Simulation summary

Fe1 O6 Sc3 (#206) by r2SCAN+U → average volume per atom 11.6 A^3/atom
Al1 Ba1 Li1 O12 Si3 V2 (#4) by r2SCAN+U → average volume per atom 11.7 A^3/atom
VMnCo4Ge2 (R-3m) by DFT (r2SCAN) → average volume per atom 11.7 A^3/atom
N4 Tb5 Y1 (#164) by DFT (PBEsol) → average volume per atom 18.1 A^3/atom
Ac1 Br2 F1 (#160) by vdW-DF-cx → average volume per atom 28.9 A^3/atom
As2 Cd2 Ga2 Hg1 S1 Se2 (#44) by DFT (r2SCAN) → average volume per atom 25.6 A^3/atom
Al4 As2 S3 (#36) by r2SCAN+rVV10 → average volume per atom 22.6 A^3/atom
C<sub>2</sub>H<sub>4</sub>B<sub>7</sub>N<sub>7</sub> (#6) by r2SCAN+rVV10 → average volume per atom 8.5 A^3/atom
Ti<sub>2</sub>TlC MAX phase by DFT (r2SCAN) → average volume per atom 15.3 A^3/atom
Tc1 W1 (#131) by DFT (r2SCAN) → average volume per atom 15.3 A^3/atom
Ge1 Ru3 Sc3 Si2 (#189) by DFT (r2SCAN) → average volume per atom 15.7 A^3/atom
Ni3P (P-3c1) by DFT (r2SCAN) → average volume per atom 10.6 A^3/atom [measured: Ni3P (I-4): volume 10.98 Å³/atom (diffraction)]